Calculations on cubic perovskite strontium hafnate with HSE06 yield a theoretical minimum vertical band gap of 5.676 eV. Experimentally, SrHfO3 (Pnma) has a band gap of 6.1 eV (film, spectroscopic ellipsometry).

With PBE, we obtain for Cu<sub>2</sub>Sb (dicopper antimonide) (P4/nmm) (+1.5% biaxial strain in the (001) plane, other dimensions held) an average DOS within approximately ±0.2 eV of the Fermi level of 0.328 states/eV per atom, an E<sub>strain</sub> of 4.456 meV per atom and an average in-plane stress (σ<sub>xx</sub> + σ<sub>yy</sub>)/2 (tensile > 0) of 2.657 GPa.

Calculations on As<sub>4</sub>NI (P3m1) with LDA yield an atomic volume of 19.8 Å³/atom.

Calculations on NaCuB<sub>2</sub>Te<sub>4</sub> (I422) (at 2 GPa) with vdW-DF yield an average DOS within approximately ±0.2 eV of the Fermi level of 0.096 states/eV per atom.

With r²SCAN, we obtain for cubic SRO (Pm-3m) an average DOS within approximately ±0.2 eV of the Fermi level of 0.231 states/eV per atom, a spin polarization ratio near the Fermi energy of -64.90 % and a largest atomic spin magnetic moment of 1.438 μ_B. In experiments on SrRuO3 (perovskite, Pnma), the ordered moment is 1.4 μB (for Ru, neutron diffraction).

With MACE-MPA-0+D3(BJ) (machine-learned potential), we obtain for Zn<sub>2</sub>GaAl<sub>3</sub>O<sub>8</sub> (Cm) (+0.75% biaxial strain in the (001) plane) an atomic volume of 10.3 Å³/atom.

With PBEsol, we obtain for Ga<sub>3</sub>Al (I4/mmm) (at 4 GPa) an average DOS within approximately ±0.2 eV of the Fermi level of 0.403 states/eV per atom and an average Fermi velocity of 14.42 10⁵ m/s.

Calculations on SrAl<sub>2</sub>HfO<sub>6</sub> (Imm2) (+2% biaxial strain in the (100) plane) with PBE yield an atomic volume of 10.9 Å³/atom.

With PBEsol, we obtain for rutile hafnium oxide (P4<sub>2</sub>/mnm) (-3% uniaxial strain along [100]) a unit cell dimension c of 3.209 angstrom, a mass per unit volume of 9.522 g cm⁻³, a ⟨d<sub>NN</sub>⟩ of 2.068 angstrom, a smallest first-neighbour distance of oxygen of 2.068 angstrom, a first-shell O bond distance (max.) of 2.076 angstrom and an average transverse strain of 1.123 %. Experimentally, unstrained HfO2 (phase not stated) has a density of 10.108 g/cm³ (X-ray diffraction).

Calculations on wurtzite CuCl (P63mc) (+1% biaxial strain in the (0001) plane) with GFN1-xTB (tight binding) yield a theoretical minimum vertical band gap of 1.788 eV. Measurements on unstrained CuCl (F-43m) find a band gap of 3.4 eV.

Calculations on CuP<sub>2</sub>SbSe<sub>6</sub> (P-31c) (+0.8% biaxial strain in the (11-20) plane) with PBE+D3(BJ) yield a strain component in the direction normal to (11-20) of -0.541 %.

With PET-OMat-S (machine-learned potential), we obtain for Fe6CoPd (Amm2) an E<sub>form</sub> of 0.03 eV per atom.